{"formula": "NiCoMg", "sg": "Amm2", "case": "(011)-oriented surface", "xc": "r2SCAN+rVV10", "surface energy [J m⁻²]": 1.82}
{"formula": "ThCr2Si2-type KNi2Se2", "sg": "I4/mmm", "xc": "r2SCAN with spin-orbit coupling, self-consistent", "self-consistent r2SCAN magnetocrystalline anisotropy constant K [MJ/m³]": 1.017, "MCA energy per magnetic atom calculated self-consistently with r²SCAN [meV]": 0.321}
{"formula": "1T-chromium diselenide", "xc": "r2SCAN", "mean atomic volume [A^3/atom]": 20.9}
{"formula": "CdCoGd4", "sg": "F-43m", "xc": "r2SCAN", "mass per unit volume [g/cm^3]": 8.43, "ΔE vs. competing phases [meV per atom]": -5, "crystal binding energy relative to isolated atoms [eV atom⁻¹]": 3.81, "N(EF) [per eV per atom]": 0.66}
{"formula": "MgGa2Se4", "sg": "I-4", "xc": "G0W0 with the Wannier-Mott model (from r2SCAN)", "remark": "with the binding by the Wannier-Mott model", "calculated G0W0+BSE optical gap [eV]": 3.36, "lowest direct exciton energy (G0W0+BSE) [eV]": 3.36, "lab value": "band gap = 2.96 eV (defect chalcopyrite-like, tetragonal, powder, 300 K, UV-Vis-NIR diffuse reflectance)"}
{"formula": "CoMoSi", "sg": "Pnma", "xc": "PBEsol+DMFT at 600 K with a fixed double counting", "smaller of the magnetic-ion shares of the valence and conduction band edge states in DMFT, taken as 0 when no gap exists or a wide band sets it [%]": 0.00}
{"formula": "HoTi2Ga4", "sg": "I4/mmm", "xc": "r2SCAN", "bulk elastic modulus [GPa]": 104}
{"formula": "B2 AlPd", "sg": "Pm-3m", "xc": "r2SCAN+DMFT at 600 K with a fixed double counting", "smaller of the magnetic-ion shares of the valence and conduction band edge states in DMFT, taken as 0 when no gap exists or a wide band sets it [%]": 0.00}
{"formula": "LiGeBO4", "sg": "I-4", "xc": "r2SCAN", "net magnetic moment μ [Bohr magnetons per atom]": 0.00}
{"formula": "VCuO3", "sg": "C2/c", "xc": "r2SCAN+rVV10", "formation energy from the elements [eV atom⁻¹]": -1.91}
{"formula": "Hg2Ag7Mg3", "sg": "C2/m", "xc": "r2SCAN", "formation energy from the elements [eV atom⁻¹]": -0.12}
{"formula": "IrMnLiH6", "sg": "F-43m", "case": "transition: Néel", "xc": "r2SCAN fit to orders", "Curie-Weiss temperature from energy mapping [K]": -195}